Simulation summary

Formula & Symmetry & Case & Functional & Remark & Total magnetic moment per atom [μB per atom] & observed \\
\hline
Cr-Au compound CrAu4 & C2/m, #12 & (001) plane strained biaxially by +1.5% & PBEsol+SOC & - & 0.00 & - \\
awaruite (Ni3Fe) & - & (001) plane strained biaxially by -1.2% & GGA-PBEsol & - & 1.17 & unstrained Fe0.25Ni0.75 (Pm-3m): saturation moment per atom = 1.22 μB (single crystal, 300 K, atomically ordered, volume magnetization) \\
PdNi2Al & P4/mmm & -1% uniaxial strain along [001] & WC & - & 0.11 & - \\
beta-FeB & Pnma & - & OFR2 & - & 0.71 & saturation moment per atom = 0.56 μB (extrapolated to 0 K) \\
hexagonal Gd2O3 & P-3m1 & -3.6% biaxial strain in the (10-10) plane, other dimensions held & TASK & - & 2.80 & - \\
V-Ni compound VNi2 & Cmcm, #63 & - & r²SCAN & - & 0.22 & - \\
MnGa2SO3 & P1 & - & r²SCAN & not the ground state & 0.71 & - \\
Mn-Co-Al compound Mn2CoAl & F-43m, #216 & (110) plane strained biaxially by +1.5% & GGA-PBEsol & doubtful & 0.50 & unstrained Mn2CoAl (F-43m): saturation moment per atom = 0.5 μB (polycrystal, 5 K, SQUID magnetometry) \\
S5 Se1 V3 & P3m1, #156 & - & LDA & - & 0.17 & - \\
tetragonal Mn3Ga & - & under uniaxial strain of +1% in the [001] direction & WC & - & 0.45 & unstrained Mn3Ga (D0_22, I4/mmm): saturation moment per atom = 0.1 μB \\
Ir10CoNi & I4/mmm & - & vdW-DF2 & - & 0.17 & - \\
Co-Au-Cu compound Co2AuCu & P4/mmm, #123 & - & HSE & - & 1.06 & - \\
VWSe3Te & P3m1 & - & r²SCAN+rVV10 & - & 0.16 & - \\
Bi2CrAlO6 & R3 & on the lattice of Bi2CrGaO6 & HSE & - & 0.30 & - \\
silver nickel vanadium sulfide (AgNi2VS4) & P-42m, #111 & under uniaxial strain of +1.2% in the [110] direction & LDA & - & 0.20 & - \\
L10 CoPt & P4/mmm & +2% uniaxial strain along [001], other dimensions held & revTPSS & - & 1.15 & unstrained CoPt (P4/mmm): net moment = 1.2 μB/atom \\
Sc-Co-In compound Sc2CoIn & P4/mmm, #123 & -1.5% (100) biaxial strain, out-of-plane dimension fixed & v2-sregTM & - & 0.22 & - \\
gadolinium cobalt silicide (GdCo2Si2) & I4/mmm, #139 & - & PBEsol+SOC & - & 0.00 & - \\
Se2 Te2 V1 W1 & P-6m2, #187 & - & LDA & - & 0.00 & - \\
CaNi4O8 & R-3m & -1.5% uniaxial strain along [0001], other dimensions held & HISS & - & 0.15 & - \\
Cr-Au compound CrAu5 & Cmmm, #65 & (001) plane strained biaxially by -0.75% & r²SCAN-L & - & 0.00 & - \\
lead nickel tin oxide (PbNi2Sn2O7) & I4/mmm, #139 & - & r²SCAN & not the ground state & 0.33 & - \\
cobalt nickel palladium silicide (Co4NiPd3Si4) & I-42m, #121 & at the lattice parameters of Pt4NiPd3Si4 & r²SCAN & - & 0.47 & - \\
silver iron sulfide & I-4, #82 & - & mTASK & - & 0.00 & - \\